Computed values

* W (Im-3m): PBE V/N 16.1 Å^3/atom; vs measured: volume 15.85 Å³/atom (298 K, diffraction)
* SnMn3C (Pm-3m): r2SCAN V/N 13.7 Å^3/atom
* PbPt (P6/mmm): PBE V/N 24.3 Å^3/atom; vs measured: PbPt (P63/mmc): volume 21.49 Å³/atom (diffraction)
* AuAg5Ac2Cs (P-6m2): r2SCAN V/N 29.9 Å^3/atom
* GaCs2F5 (I4mm): r2SCAN V/N 22.5 Å^3/atom
* LuPd2Sn (Fm-3m): r2SCAN V/N 18.5 Å^3/atom; vs measured: volume 18.34 Å³/atom (diffraction)
* Ba2ZnTeO6 (Fm-3m): r2SCAN V/N 13.5 Å^3/atom
* V2Bi4O11 (Cm): r2SCAN V/N 14.2 Å^3/atom
* SrKSb (Pnma): r²SCAN+rVV10 V/N 39.2 Å^3/atom
* CuPtRa (P6_3/mmc): r²SCAN+rVV10 V/N 25.3 Å^3/atom
* GaLaCaGeN4 (I-4), ISPIN = 1: r2SCAN V/N 13.9 Å^3/atom
* ZrScF7 (P2_12_12): r2SCAN V/N 13.2 Å^3/atom
* TiLi4S4 (I222): r²SCAN+rVV10 V/N 19.5 Å^3/atom
* Ti2CCl2 (R-3m): rev-vdW-DF2 V/N 15.4 Å^3/atom
* Cd3AgTe4 (P-43m): PBE V/N 35.1 Å^3/atom
* LuCo2Si2 (I4/mmm): r2SCAN V/N 13.9 Å^3/atom
* RbOH (Pnma): r2SCAN V/N 17.3 Å^3/atom
* L12 InLa3: PBE V/N 32.7 Å^3/atom; vs measured: volume 32.88 Å³/atom (diffraction)
* GdSI (Pmmn): r²SCAN+rVV10 V/N 34.9 Å^3/atom
* Ra2BaTiO5 (P4/mmm): r2SCAN V/N 17.5 Å^3/atom
* GaPtSc (Pnma): r2SCAN V/N 17.3 Å^3/atom
* TmOF (R-3m): r2SCAN V/N 12.4 Å^3/atom
* Ca26MgO27 (Fm-3m): r²SCAN+rVV10 V/N 13.5 Å^3/atom
* VTi4GaO12 (P1): r²SCAN+rVV10 V/N 10.3 Å^3/atom
* α-VNaO3: r2SCAN V/N 13.8 Å^3/atom; vs measured: VNaO3 (Cc): volume 13.74 Å³/atom (diffraction)
* Cu7Ba2Sb (P312): r2SCAN V/N 21.1 Å^3/atom
* PbBeHf (Cmcm): r²SCAN+rVV10 V/N 18.5 Å^3/atom
* IrMgSb (F-43m): r2SCAN V/N 20.0 Å^3/atom
* L10 ZnPt (P4/mmm): PBE V/N 14.6 Å^3/atom; vs measured: volume 14.40 Å³/atom (diffraction)
* IrOsHoP2 (P4/nmm): r2SCAN V/N 15.9 Å^3/atom
* SnTiF6 (P-1): r²SCAN+rVV10 V/N 13.9 Å^3/atom
* CsCl-type NiZr, ISPIN = 1: r2SCAN V/N 16.3 Å^3/atom; vs measured: NiZr (Cmcm): volume 16.65 Å³/atom (diffraction)